DFT results

* AsO5Ta [No. 129], -3.6% uniaxial strain along [110]: optB88-vdW atomic volume 12.7 Å³/atom
* LaRh2Zn3 [No. 191], +2% uniaxial strain along [1-100], other dimensions held: PBEsol (remark: without LO-TO splitting) top zone-centre optical mode 239 cm-1
* AlB2N2P [No. 119], +3% uniaxial strain along [001]: PET-OMAD-S (machine-learned potential) strain energy E_s 8.200 meV/atom, σ (uniaxial, tension positive) 9.281 GPa
* AsB2P [No. 122]: DD-r²SCANH theoretical energy band gap 1.88 eV
* Ag2CdGeS3Se [No. 8]: LDA atomic volume 22.3 Å³/atom
* Si7Sn [No. 160]: r2SCAN atomic volume 21.8 Å³/atom
* RaSSrTe [No. 160]: PET-MAD-S 1.6 (machine-learned potential) bulk modulus B_0 39 GPa
* Tl3In2Cl2Br3 [Cm], -2.4% biaxial strain in the (001) plane: PBEsol strain energy E_s 2.747 meV/atom, mean in-plane normal stress in the tension-positive convention -0.546 GPa
* Ag2SrSnCl6 [R3]: PBEsol electron band mass 1.13 m₀
* NiPdSi2 [No. 123], on the lattice of PdNiGa2: MS-PBEl near-Fermi-level density of states (DOS, window half-width ≈ 0.2 eV) 0.372 states/eV per atom, average Fermi velocity 6.729 10⁵ m/s
* dilithium peroxide (LiO) [No. 189]: r2SCAN (remark: without LO-TO splitting) top zone-centre optical mode 895 cm-1; vs experiment: LiO (P63/mmc): highest zone-centre phonon 790 cm⁻¹ (powder, Raman)
* AlCu2OSe3Tl [No. 1]: SevenNet-0 (machine-learned potential) ΔH_f -0.62 eV/atom
* As2La3Se [No. 12]: HSE06 near-Fermi-level density of states (DOS, window half-width ≈ 0.4 eV) 0.279 states/eV per atom
* S6W2Zr [No. 12]: rVV10 (remark: without LO-TO splitting) top zone-centre optical mode 406 cm-1
* Fr2H6KRb3 [No. 8]: r2SCAN (remark: doubtful) electron band mass 0.45 m₀
* Cu2LaLuO4 [No. 164]: PBEsol theoretical direct gap E_g,dir 2.512 eV